Computed values

[HSEsol] YScSn [P4/nmm, #129]: lowest optical phonon at the zone centre (negative if imaginary) = 80.84 cm⁻¹
[SevenNet-l3i5 (machine-learned potential)] LaAuO3 [R-3c]: lowest optical phonon at the zone centre (negative if imaginary) = -223.8 cm⁻¹
[PET-OMat-S (machine-learned potential)] Pb2CdSnTe4 [R3m, #160]: lowest optical phonon at the zone centre (negative if imaginary) = 22.20 cm⁻¹
[Stillinger-Weber (force field)] Hg4Zn3Se2Te5 [R3m, #160], (11-20) plane strained biaxially by +2.4%: lowest optical phonon at the zone centre (negative if imaginary) = 19.26 cm⁻¹
[hybrid DFT (HSE06)] CaFeCoP2 [I-4m2, #119]: lowest optical phonon at the zone centre (negative if imaginary) = 219.2 cm⁻¹
[PET-OMat-S (machine-learned potential)] VTi2SiC4 [P3m1], -1.5% uniaxial strain along [11-20]: lowest optical phonon at the zone centre (negative if imaginary) = 91.02 cm⁻¹
[PET-OMat-S (machine-learned potential)] TaRhCoCu [F-43m]: lowest optical phonon at the zone centre (negative if imaginary) = 158.8 cm⁻¹
[DFT (r2SCAN)] silylpotassium [P2_1/m, #11]: lowest optical phonon at the zone centre (negative if imaginary) = 77.88 cm⁻¹
[DFT (r2SCAN)] Y8Si5C [I-4, #82], (001) biaxial strain, ε∥ = +2.4%, ε⊥ = 0: lowest optical phonon at the zone centre (negative if imaginary) = 42.50 cm⁻¹
[DFT-PBEsol] magnesium boron nitride [P4/mmm, #123]: lowest optical phonon at the zone centre (negative if imaginary) = 145.3 cm⁻¹, mean lattice thermal conductivity at 300 K = 15.90 W/(m K), lattice thermal conductivity across the c axis at 300 K = 17.92 W/(m K), lattice thermal conductivity along the c axis at 300 K = 11.87 W/(m K), mean lattice thermal conductivity at 300 K with a single isotope of each element = 16.37 W/(m K)
[SevenNet-l3i5 (machine-learned potential)] ordered Mg0.2Zn0.8Se0.4Te0.6 [R3m, #160]: lowest optical phonon at the zone centre (negative if imaginary) = 29.30 cm⁻¹
[DFT-PBEsol] TaPd2 [Cmcm, #63], (001) biaxial strain, ε∥ = +1.6%, ε⊥ = 0: lowest optical phonon at the zone centre (negative if imaginary) = 39.27 cm⁻¹
[DFT (r2SCAN)] LaPd2Pt2Ag [Imm2, #44], cell parameters taken from SrPd2Pt2Ag: lowest optical phonon at the zone centre (negative if imaginary) = 60.11 cm⁻¹
[DFT-PBEsol] ordered In0.5Ga0.25Al0.25As0.75P0.25 [Cm, #8], (001) biaxial strain, ε∥ = +2%, ε⊥ = 0: lowest optical phonon at the zone centre (negative if imaginary) = 52.22 cm⁻¹
[DFT (r2SCAN)] CoPd3Si8 [Pm-3m, #221]: lowest optical phonon at the zone centre (negative if imaginary) = 105.6 cm⁻¹
[hybrid DFT (HSE06)] indium tantalate [Cmmm, #65]: lowest optical phonon at the zone centre (negative if imaginary) = 24.37 cm⁻¹
[DFT-PBEsol] CaScLiS3 [C2/m]: lowest optical phonon at the zone centre (negative if imaginary) = 100.7 cm⁻¹, mean electronic relative permittivity = 6.847, long-wavelength refractive index (mean over directions) = 2.617
[vdW-DF3-opt1] RbBrF2 [R-3m, #166], (0001) biaxial strain, ε∥ = -2.25%, ε⊥ = 0: lowest optical phonon at the zone centre (negative if imaginary) = 79.44 cm⁻¹
[PET-OMAD-S (machine-learned potential)] ordered Ga0.4Al0.6P0.6Sb0.4 [R3m, #160]: lowest optical phonon at the zone centre (negative if imaginary) = 35.98 cm⁻¹
[PET-OMAD-S (machine-learned potential)] HfMoN2 [Pmma, #51]: lowest optical phonon at the zone centre (negative if imaginary) = 125.5 cm⁻¹
[hybrid DFT (HSE06)] CrB-type YGe, +3.6% shear deformation between [010] and [100]: lowest optical phonon at the zone centre (negative if imaginary) = 109.4 cm⁻¹
[DFT-PBEsol] chalcopyrite-type zinc tin phosphide: lowest optical phonon at the zone centre (negative if imaginary) = 79.62 cm⁻¹, mean lattice thermal conductivity at 300 K = 38.97 W/(m K), lattice thermal conductivity across the c axis at 300 K = 38.12 W/(m K), lattice thermal conductivity along the c axis at 300 K = 40.67 W/(m K), mean lattice thermal conductivity at 300 K with a single isotope of each element = 44.94 W/(m K); vs measured: thermal conductivity 4.2 W/(m K) (polycrystal, 300 K, flash thermal diffusivity)
[hybrid DFT (HSE06)] TiNbCu6 [P4/mmm]: lowest optical phonon at the zone centre (negative if imaginary) = -75.45 cm⁻¹
[DFT-PBEsol] Sr2STe [R3m]: lowest optical phonon at the zone centre (negative if imaginary) = 94.25 cm⁻¹, mean lattice thermal conductivity at 300 K = 3.055 W/(m K), lattice thermal conductivity across the c axis at 300 K = 3.122 W/(m K), lattice thermal conductivity along the c axis at 300 K = 2.920 W/(m K), mean lattice thermal conductivity at 300 K with a single isotope of each element = 3.095 W/(m K)